DFT results

tetragonal La2YSc3O9 (P4/mmm, No. 123) by GGA-PBE -> E_f -3.23 eV atom⁻¹
rhombohedral GeBiSbSe4 (R3m, No. 160) by LDA -> E_f -0.08 eV atom⁻¹
tetragonal SnWO5 (I4mm, No. 107) by r²SCAN -> E_f -1.86 eV atom⁻¹
AlB2N2P (Cm) by PET-OMat-S (machine-learned potential) -> E_f -0.61 eV atom⁻¹
TaMoS2Se2 (P-6m2) by rev-vdW-DF2 -> E_f -0.94 eV atom⁻¹
Zr3Mn3Sn2 (P-6m2) by AM05 -> E_f 0.00 eV atom⁻¹
monoclinic Cd2Zn3Se2Te3 (Cm, No. 8) by revPBE -> E_f -0.49 eV atom⁻¹
trigonal MgHg3Zn2Te6 (P3m1, No. 156) by BLYP -> E_f -0.45 eV atom⁻¹
Sb4SeTe5 (Cm) by rev-vdW-DF2 -> E_f -0.11 eV atom⁻¹
orthorhombic PbGeZrTiO6 (Pmm2, No. 25) by MACE-MPA-0 (machine-learned potential) (remark: doubtful: it relaxed to a cell whose proportions differ from the given one's by over 8%) -> E_f -2.46 eV atom⁻¹
tetragonal Sr3Ru2O5Br2 (I4/mmm, No. 139) by LDA (remark: doubtful: it includes the strain energy of another functional's geometry) -> E_f -2.12 eV atom⁻¹
triclinic Ca2Mn2Ni5F18 (P-1, No. 2) by PBE+U -> E_f -2.85 eV atom⁻¹
tetragonal CuInO2 (P4mm, No. 99) by LDA -> E_f -0.91 eV atom⁻¹
monoclinic ordered SnS1.25Se0.75 (Pm, No. 6), Pm chemical order, 50% hetero-pairs by r²SCAN+D3(BJ) -> E_f -0.52 eV atom⁻¹
monoclinic Ag2CeYSe4 (C2/m, No. 12) by MACE-MPA-0 (machine-learned potential) -> E_f -1.15 eV atom⁻¹
orthorhombic Mg3PSb (Pmm2, No. 25) by GGA-PBEsol -> E_f -0.43 eV atom⁻¹
YScGa4Al2N8 (I-4m2) by GGA-PBEsol (remark: doubtful: it includes the strain energy of another functional's geometry) -> E_f -1.13 eV atom⁻¹
cubic PdTe2 (Pa-3, No. 205) by optB88-vdW -> E_f -0.27 eV atom⁻¹ [measured: PdTe2 (P-3m1): formation enthalpy -0.2617 eV/atom (298.15 K, solution calorimetry)]
orthorhombic NaOH, initial space group P21/m by SevenNet-l3i5+D3(BJ) (machine-learned potential) -> E_f -1.39 eV atom⁻¹ [measured: formation enthalpy -426.6 kJ/mol (α, 298 K)]
tetragonal BaCaHf2O6 (I-42m, No. 121) by r²SCAN -> E_f -3.70 eV atom⁻¹
B2 CdAg by LAK -> E_f -0.04 eV atom⁻¹ [measured: formation enthalpy -18 kJ/mol, or -0.093 eV/atom]
Sc2MoN2O2 (P-6m2) by GGA-PBEsol -> E_f -1.87 eV atom⁻¹
monoclinic WMoGeSi3 (Cm, No. 8) by r²SCAN (remark: doubtful: it includes the strain energy of another functional's geometry) -> E_f -0.27 eV atom⁻¹
trigonal Ti4S2Se3Te3 (P3m1, No. 156) by PET-OMat-S (machine-learned potential) (remark: doubtful: it includes the strain energy of another functional's geometry) -> E_f -0.87 eV atom⁻¹